Computed values

DFT-HSE06 gives Zr₄PdLi in P4/mmm, no. 123 a lowest optical phonon at the zone centre (negative if imaginary) of 68.93 cm⁻¹.
DFT-PBEsol predicts that NiSnF₆ in R3̄, no. 148 (-1% strain applied along the [0001] axis) has a lowest optical phonon at the zone centre (negative if imaginary) of 123.0 cm⁻¹.
DFT-PBEsol gives Ga₃AsSb₂ in P3m1, no. 156 a lowest optical phonon at the zone centre (negative if imaginary) of 40.24 cm⁻¹, a mean lattice thermal conductivity at 300 K of 18.36 W/(m K), a lattice thermal conductivity across the c axis at 300 K of 18.79 W/(m K), a lattice thermal conductivity along the c axis at 300 K of 17.52 W/(m K) and a mean lattice thermal conductivity at 300 K with a single isotope of each element of 18.70 W/(m K).
PET-OMAD-S (machine-learned potential) predicts that SnSi₅ in Imm2, no. 44 has a lowest optical phonon at the zone centre (negative if imaginary) of 81.82 cm⁻¹.
PET-MAD-S 1.6 (machine-learned potential) gives VPd₂ in Immm, no. 71 (-1.6% strain applied along the [001] axis) a lowest optical phonon at the zone centre (negative if imaginary) of 135.0 cm⁻¹.
DFT-PBEsol gives Hf₂NbCN₂ in I4mm, no. 107 a lowest optical phonon at the zone centre (negative if imaginary) of 129.2 cm⁻¹.
DFT-r2SCAN gives H₄SnNI₃ in R3, no. 146 a lowest optical phonon at the zone centre (negative if imaginary) of 34.62 cm⁻¹.
DFT-r2SCAN gives LiGaSSe in I2₁2₁2₁, no. 24 (biaxially strained by -3% in the (010) plane, cell otherwise fixed) a lowest optical phonon at the zone centre (negative if imaginary) of 88.36 cm⁻¹.
SevenNet-l3i5 (machine-learned potential) predicts that CaPd₂AgZn₂ in P3̄m1, no. 164 has a lowest optical phonon at the zone centre (negative if imaginary) of 66.71 cm⁻¹.
DFT-r2SCAN predicts that Ba2La4SO7 in R3m (+3% biaxial strain in the (0001) plane) has a lowest optical phonon at the zone centre (negative if imaginary) of 52.98 cm⁻¹.
DFT-r2SCAN predicts that ordered NbSe₀.₇₅S₀.₂₅ in P6̄m2, no. 187 (at p = 15 GPa) has a lowest optical phonon at the zone centre (negative if imaginary) of 95.00 cm⁻¹.
PET-OMAD-S (machine-learned potential) gives Cd₅HgS₄Se₂ in P3̄m1, no. 164 a lowest optical phonon at the zone centre (negative if imaginary) of -68.94 cm⁻¹.
DFT-PBEsol predicts that HgZn2Te3 in P3m1 (+2.4% shear strain between [1-100] and [11-20]) has a lowest optical phonon at the zone centre (negative if imaginary) of 22.97 cm⁻¹.
DFT-HSE06 gives NiAs-type niobium monosulfide in P6₃/mmc, no. 194 (-1.5% equibiaxial strain in (101̄0)) a lowest optical phonon at the zone centre (negative if imaginary) of 155.7 cm⁻¹.
DFT-PBEsol gives HgZn8 in I4/mmm a lowest optical phonon at the zone centre (negative if imaginary) of 48.51 cm⁻¹.
DFT-PBEsol gives LaLuAg₂Cu₂Zn₆ in Imm2, no. 44 (biaxially strained by +1.6% in the (010) plane, cell otherwise fixed) a lowest optical phonon at the zone centre (negative if imaginary) of 49.97 cm⁻¹.
DFT-HSE06 gives NaPbIrH₆ in F4̄3m, no. 216 a lowest optical phonon at the zone centre (negative if imaginary) of 62.23 cm⁻¹.
DFT-PBEsol predicts that Hf₃CN₂ in Immm, no. 71 has a lowest optical phonon at the zone centre (negative if imaginary) of 136.7 cm⁻¹, an electron-phonon coupling constant λ of 0.502 and an electrons' mean free path at 300 K of 8.587 nm.
DFT-r2SCAN predicts that ordered Mg₀.₆Hg₀.₄Se in R3m, no. 160 (in the Cd₃Hg₂Se₅ lattice) has a lowest optical phonon at the zone centre (negative if imaginary) of 19.69 cm⁻¹.
DFT-PBEsol predicts that PbF₃ in Fm3̄m, no. 225 (in the SnF₃ lattice) has a lowest optical phonon at the zone centre (negative if imaginary) of -95.63 cm⁻¹, a mean electronic relative permittivity of 3.985, a long-wavelength refractive index (mean over directions) of 1.996 and a birefringence (extraordinary less ordinary index) of 0.000.
PET-MAD-S 1.6 (machine-learned potential) gives zinc silicon arsenide in R3m, no. 160 (-2% equibiaxial strain in (112̄0)) a lowest optical phonon at the zone centre (negative if imaginary) of 61.24 cm⁻¹.
r2SCAN+D3(BJ)-ATM predicts that K2LiAlH6 in Fm-3m (+1.6% biaxial strain in the (001) plane) has a lowest optical phonon at the zone centre (negative if imaginary) of 152.7 cm⁻¹, a mean electronic relative permittivity of 3.265, a long-wavelength refractive index (mean over directions) of 1.807 and a birefringence (extraordinary less ordinary index) of -0.014.
DFT-PBEsol predicts that LaBiO₂Se in P2₁/m, no. 11 (-1.5% strain applied along the [001] axis) has a lowest optical phonon at the zone centre (negative if imaginary) of 65.38 cm⁻¹, a mean electronic relative permittivity of 7.390 and a long-wavelength refractive index (mean over directions) of 2.719.
DFT-r2SCAN predicts that MgZnSSe in R3m (at 1 GPa) has a lowest optical phonon at the zone centre (negative if imaginary) of 41.00 cm⁻¹, a mean electronic relative permittivity of 4.918, a long-wavelength refractive index (mean over directions) of 2.218 and a birefringence (extraordinary less ordinary index) of -0.041.
DFT-r2SCAN predicts that CuGaSnTe₄ in I4̄, no. 82 has a lowest optical phonon at the zone centre (negative if imaginary) of 54.73 cm⁻¹.
DFT-PBEsol predicts that Cs₂YScS₄ in P3̄m1, no. 164 has a lowest optical phonon at the zone centre (negative if imaginary) of 49.75 cm⁻¹, a mean lattice thermal conductivity at 300 K of 3.340 W/(m K), a lattice thermal conductivity across the c axis at 300 K of 3.850 W/(m K), a lattice thermal conductivity along the c axis at 300 K of 2.320 W/(m K) and a mean lattice thermal conductivity at 300 K with a single isotope of each element of 3.347 W/(m K).
DFT-PBEsol predicts that Mg₂Hg₂S₃Se in R3m, no. 160 has a lowest optical phonon at the zone centre (negative if imaginary) of 19.57 cm⁻¹.
SevenNet-0 (machine-learned potential) predicts that CsZn2BO3Cl2 in R32 has a lowest optical phonon at the zone centre (negative if imaginary) of 32.16 cm⁻¹.
r2SCAN+D3(BJ)-ATM predicts that lanthanum vanadate in I4₁/a, no. 88 (at p = 1.5 GPa) has a lowest optical phonon at the zone centre (negative if imaginary) of 106.3 cm⁻¹, a mean electronic relative permittivity of 4.529, a long-wavelength refractive index (mean over directions) of 2.128 and a birefringence (extraordinary less ordinary index) of -0.061.
DFT-PBEsol gives ZnTeO₄ in P2/c, no. 13 (+1.2% equibiaxial strain in (010)) a lowest optical phonon at the zone centre (negative if imaginary) of 108.5 cm⁻¹.
DFT-r2SCAN gives alpha-quartz silica (+1.5% strain applied along the [0001] axis) a lowest optical phonon at the zone centre (negative if imaginary) of 127.6 cm⁻¹, a mean lattice thermal conductivity at 300 K of 6.246 W/(m K), a lattice thermal conductivity across the c axis at 300 K of 4.924 W/(m K), a lattice thermal conductivity along the c axis at 300 K of 8.889 W/(m K) and a mean lattice thermal conductivity at 300 K with a single isotope of each element of 6.260 W/(m K). Measurements on unstrained SiO2 (P3221) find a thermal conductivity of 6.21 W/(m K) (in the basal plane, 300 K, TPRC recommended value from measurements) and a thermal conductivity of 10.4 W/(m K) (along c, 300 K, TPRC recommended value from measurements). Measurements on unstrained SiO2 (α-quartz, P3121) find a thermal conductivity of 7.7 W/(m K) (295 K).
MACE-MPA-0 (machine-learned potential) predicts that La₂Pd₂Ge in Immm, no. 71 has a lowest optical phonon at the zone centre (negative if imaginary) of 58.38 cm⁻¹.